DFT results

Calculations on ThAsNSe₂ (P2₁/m, #11) with r2SCAN meta-GGA yield an average volume per atom of 23.5 Å³ per atom.
Calculations on Rb₂AuF₄ (P2₁/c, #14) with GGA-PBE yield an average volume per atom of 22.9 Å³ per atom.
With r²SCAN+U, we obtain for Cs3NiO2(SeO3) (P-1) an average volume per atom of 24.5 Å³ per atom.
Calculations on B2 caesium chloride with r2SCAN meta-GGA yield an average volume per atom of 35.5 Å³ per atom. Measurements on CsCl (Pm-3m) find a volume of 34.84 Å³/atom (diffraction).
Calculations on MnAs (P63/mmc) with r2SCAN meta-GGA yield an average volume per atom of 17.9 Å³ per atom. Experiment gives MnAs (Pnma) a volume of 16.73 Å³/atom (diffraction).
Calculations on NiCoFe₄O₈ (R3m, #160) with r²SCAN+U yield an average volume per atom of 10.6 Å³ per atom.
With r2SCAN meta-GGA, we obtain for URhIn₄Ga (P4/mmm, #123) an average volume per atom of 22.2 Å³ per atom.
Calculations on RbNaPbF₆ (P312, #149) with r2SCAN meta-GGA yield an average volume per atom of 19.5 Å³ per atom.
With r2SCAN meta-GGA, we obtain for CoZnGe (Cmce, #64) an average volume per atom of 14.4 Å³ per atom.
With GGA-PBE, we obtain for Cs₂NaGaAs₂ (Ibam, #72) an average volume per atom of 33.0 Å³ per atom.
With r²SCANh, we obtain for Li2MgS2 (P-4m2) an average volume per atom of 18.1 Å³ per atom.
With r2SCAN meta-GGA, we obtain for KCaLaF₆ (P-6, #174) an average volume per atom of 14.3 Å³ per atom.
With GGA-PBE, we obtain for BaCa₂FeTe₄I (I4/mcm, #140) an average volume per atom of 32.5 Å³ per atom.
With r²SCAN+D4, we obtain for SiH₄F₂·H₂O (P2₁, #4) an average volume per atom of 11.8 Å³ per atom.
With r²SCAN+rVV10, we obtain for Sr(H₂PO₄)₂·H₂O (P-1, #2) an average volume per atom of 10.8 Å³ per atom. In experiments on it, the volume is 10.60 Å³/atom (diffraction).
Calculations on DyMoB₃ (P2₁/m, #11) with GGA-PBE yield an average volume per atom of 11.5 Å³ per atom.